According to r2SCAN meta-GGA, NiTa<sub>3</sub>S<sub>6</sub> (space group P6<sub>3</sub>/mcm) has a volume of 17.3 Å³/atom.

According to r2SCAN+rVV10, NaSn<sub>2</sub>P<sub>2</sub> (space group R-3m) has a volume of 23.6 Å³/atom.

At the r2SCAN meta-GGA level, KNi<sub>4</sub>Al<sub>2</sub>As<sub>2</sub> (space group P4/mmm) shows a volume of 16.3 Å³/atom.

According to r2SCAN meta-GGA, Fe4Co5Ga (space group P63/mmc) has a volume of 11.8 Å³/atom.

At the r2SCAN meta-GGA level, BaCdSnTe4 (space group I-4) shows a volume of 39.4 Å³/atom.

At the r2SCAN+rVV10 level, RbAuSe<sub>2</sub> (space group Immm) shows a volume of 28.6 Å³/atom.

According to r2SCAN meta-GGA, Na<sub>3</sub>Zn<sub>2</sub>IrO<sub>6</sub> (space group C2/m) has a volume of 10.8 Å³/atom.

At the r2SCAN+U level, FeRhSbO<sub>6</sub> (space group P4<sub>2</sub>nm) shows a volume of 10.9 Å³/atom.

At the r2SCAN+D4 level, S<sub>3</sub>O<sub>4</sub>F<sub>6</sub> (space group C2) shows a volume of 13.9 Å³/atom.

According to r2SCAN meta-GGA, SrMgSe2 (space group R-3m) has a volume of 25.4 Å³/atom.

According to r2SCAN+U, Ce<sub>2</sub>Mo<sub>3</sub>O<sub>10</sub> (space group I4/mmm) has a volume of 12.9 Å³/atom.

According to r2SCAN+U, RbCr<sub>2</sub>OF<sub>5</sub> (space group I4<sub>1</sub>md) has a volume of 14.5 Å³/atom.

At the r2SCAN+rVV10 level, K<sub>4</sub>W<sub>2</sub>OCl<sub>10</sub> (space group I4/mmm) shows a volume of 25.5 Å³/atom. Measurements on it find a volume of 26.40 Å³/atom (diffraction).

According to r2SCAN meta-GGA, Ru<sub>2</sub>ZrSi (space group Fm-3m) has a volume of 14.7 Å³/atom.

According to HSE06 hybrid DFT, K<sub>3</sub>Ag<sub>2</sub>Au<sub>7</sub>Se<sub>6</sub> (space group C2/m) has a volume of 32.2 Å³/atom.

According to r2SCANh, Li2Ni3O6 (space group C2/m) has a volume of 8.9 Å³/atom.